Computed values

Within DD-r2SCANH, Bi substituting for S (site 2 of 2) in La2S3 in C2/m (16.7% Bi) is found to have a calculated largest energy gap near the Fermi level of 1.380 eV, a calculated HOMO-LUMO gap of 1.380 eV, a net magnetic moment of the simulation cell (spin only) of 1 μ_B and a largest local magnetic moment (spin contribution) of 0.574 μ_B. Experimentally, undoped La2S3 (phase not stated) has a band gap of 2.8 eV.
Within HSE06, a neutral As antisite on the Sb site (site 3 of 4) in Ga₅Al₃As₄Sb₄ in Cm (32-atom simulation cell) is found to have a calculated largest energy gap near the Fermi level of 0.729 eV and a calculated HOMO-LUMO gap of 0.729 eV.
Within HSE06, B₅N₃P₂ in R3m is found to have a calculated largest energy gap near the Fermi level of 0.819 eV and a calculated HOMO-LUMO gap of 0.819 eV.
ramsdellite-type TiO₂ was studied in HSE06, where its calculated largest energy gap near the Fermi level equals 4.132 eV and its calculated HOMO-LUMO gap equals 4.132 eV. Experiment gives TiO2 (anatase, I41/amd) a band gap of 3.2 eV.
Within HSE06, a Pb-for-Si substitution in post-perovskite MgSiO₃ (substituted fraction x = 1/6) is found to have a calculated largest energy gap near the Fermi level of 4.065 eV and a calculated HOMO-LUMO gap of 4.065 eV. Measurements on undoped MgSiO3 (enstatite, Pbca) find a band gap of 8.8 eV (300 K, normal-incidence specular reflectance).
MgBeZn₂Te₄ in P3m1 was studied in PBEsol+U, where its calculated largest energy gap near the Fermi level equals 1.712 eV and its calculated HOMO-LUMO gap equals 1.712 eV.
A neutral Se vacancy (next to 3 Hg) in SnHgSe₂ in R3m (28-atom simulation cell) was studied in HSE06+D3(BJ), where its calculated largest energy gap near the Fermi level equals 0.411 eV and its calculated HOMO-LUMO gap equals 0.411 eV.
A neutral As vacancy (site 1 of 2) in B4PAs2Sb in R3m (32-atom cell) was studied in HSE06 (remark: doubtful: the cell, or its vacuum, may be too small for this result), where its calculated largest energy gap near the Fermi level equals 1.408 eV, its calculated HOMO-LUMO gap equals 1.408 eV and its largest local magnetic moment (spin contribution) equals 0.398 μ_B.
Within r2SCANh, a neutral Al vacancy in LaAlTa₂O₈ in Cm (48-atom simulation cell) is found to have a calculated largest energy gap near the Fermi level of 2.667 eV, a calculated HOMO-LUMO gap of 2.127 eV, a net magnetic moment of the simulation cell (spin only) of 1 μ_B and a largest local magnetic moment (spin contribution) of 0.795 μ_B.
A neutral Sc antisite on the Y site in YSc₂Al₃N₆ in P3̄m1 (48-atom simulation cell) was studied in r2SCAN, where its calculated largest energy gap near the Fermi level equals 0.449 eV and its calculated HOMO-LUMO gap equals 0.449 eV.
Within HSE06, a P-for-Ge substitution in hexagonal GeO₂ (substituted fraction x = 1/9) is found to have a calculated largest energy gap near the Fermi level of 5.043 eV and a calculated HOMO-LUMO gap of 0.000 eV. Experiment gives undoped GeO2 (hexagonal, quartz type, P3121) a band gap of 6.6 eV.
Within TASK, AlN in F4̄3m is found to have a calculated largest energy gap near the Fermi level of 4.669 eV and a calculated HOMO-LUMO gap of 4.669 eV. As measured, it has a band gap of 5.34 eV (zinc blende, indirect).
Within GW (G0W0@r2SCAN), GaAlAs₂ in Pm is found to have a calculated largest energy gap near the Fermi level of 1.907 eV and a calculated HOMO-LUMO gap of 1.907 eV.
Within DD-r2SCANH, Cd₃Zn₅Te₈ in Cm is found to have a calculated largest energy gap near the Fermi level of 1.949 eV and a calculated HOMO-LUMO gap of 1.949 eV.
Within DD-RSH-CAM, AgCN₄H₄ in P1̄ is found to have a calculated largest energy gap near the Fermi level of 5.603 eV and a calculated HOMO-LUMO gap of 5.603 eV.
Mg₅Zn₃O₈ in Pm was studied in HSE06, where its calculated largest energy gap near the Fermi level equals 4.410 eV and its calculated HOMO-LUMO gap equals 4.410 eV.
Within sX-LDA, Zn₆S₅Se in P31m is found to have a calculated largest energy gap near the Fermi level of 2.963 eV and a calculated HOMO-LUMO gap of 2.963 eV.
Within r2SCAN0, Ga substituting for Si (site 3 of 4) in SiO2 in P21/c (1 in 16) is found to have a calculated largest energy gap near the Fermi level of 5.818 eV, a calculated HOMO-LUMO gap of 2.478 eV, a net magnetic moment of the simulation cell (spin only) of 1 μ_B and a largest local magnetic moment (spin contribution) of 0.439 μ_B. In the lab, undoped SiO2 (quartz, P3121) shows a band gap of 9.0 eV (approximate).
Within PBEsol, S substituting for O (next to 1 Ta) in Ba3CaTa2O9 in P-3m1 (3.7% S) is found to have a calculated largest energy gap near the Fermi level of 2.916 eV and a calculated HOMO-LUMO gap of 2.916 eV.
TiSn2S2Se4 in P-3m1 was studied in HSE06+D3(BJ), where its calculated largest energy gap near the Fermi level equals 0.608 eV and its calculated HOMO-LUMO gap equals 0.608 eV.
Within SCAN, Tl₂CO₃ in C2/m is found to have a calculated largest energy gap near the Fermi level of 3.186 eV and a calculated HOMO-LUMO gap of 3.186 eV.
Within r2SCAN+rVV10, a Be-for-Fe substitution in LiLa₂FeO₆ in R3̄ (substituted fraction x = 1/4) (remark: not the ground state; doubtful: the cell isn't fully relaxed) is found to have a calculated largest energy gap near the Fermi level of 0.876 eV and a calculated HOMO-LUMO gap of 0.876 eV.
A Mg-for-Al substitution (site 2 of 4) in Al₆AsSb₅ in Pmm2 (substituted fraction x = 1/24) was studied in HSE06, where its calculated largest energy gap near the Fermi level equals 1.276 eV and its calculated HOMO-LUMO gap equals 0.000 eV.
MgCd₆Te₇ in R3m was studied in HSE06, where its calculated largest energy gap near the Fermi level equals 1.655 eV and its calculated HOMO-LUMO gap equals 1.655 eV.
Within r2SCAN, a Bi-for-Zn substitution (site 1 of 2) in HgZn₃Te₄ in Pmm2 (substituted fraction x = 1/12) is found to have a calculated largest energy gap near the Fermi level of 1.067 eV and a calculated HOMO-LUMO gap of 0.000 eV.
Within DD-RSH-CAM, a Mg-for-Na substitution in Na₂UO₄ in Pbam (substituted fraction x = 1/8) (remark: doubtful: the cells may be in different spin or electronic states, so their differences needn't come from the stated change) is found to have a calculated largest energy gap near the Fermi level of 2.037 eV, a calculated HOMO-LUMO gap of 1.799 eV and a largest local magnetic moment (spin contribution) of 0.578 μ_B.
Bi substituting for Nb (site 1 of 2) in NbS3-I in P-1 (1 in 8) was studied in HSE06, where its calculated largest energy gap near the Fermi level equals 0.962 eV and its calculated HOMO-LUMO gap equals 0.962 eV. Experimentally, undoped NbS3 (P-1) has a band gap of 1.0 eV (photoconduction edge).
Within PBEsol, a neutral As vacancy in K₃BiAs₆Se₁₂ in P3̄ (44-atom simulation cell) (remark: doubtful) is found to have a calculated largest energy gap near the Fermi level of 0.485 eV.
A B-for-Zn substitution in ZnWO₄ in P2/c (substituted fraction x = 1/4) was studied in HSE06, where its calculated largest energy gap near the Fermi level equals 2.310 eV, its calculated HOMO-LUMO gap equals 2.310 eV, its net magnetic moment of the simulation cell (spin only) equals 1 μ_B and its largest local magnetic moment (spin contribution) equals 0.454 μ_B.
A Sn-for-Sb substitution in Al₈PAs₆Sb in Pmm2 (substituted fraction x = 1/4) was studied in HSE06, where its calculated largest energy gap near the Fermi level equals 1.049 eV and its calculated HOMO-LUMO gap equals 0.000 eV.
Within HSE06, a neutral Sn vacancy in Sn₃PtS₇Te in R3m (24-atom simulation cell) is found to have a calculated largest energy gap near the Fermi level of 0.900 eV and a calculated HOMO-LUMO gap of 0.900 eV.
Within MGGAC, a Bi-for-Te substitution in SrLaAgS₂Te in Cmcm (doped with 25% bismuth) (remark: doubtful: the k-mesh, or the interpolation on it, may be too coarse) is found to have a calculated largest energy gap near the Fermi level of 0.672 eV.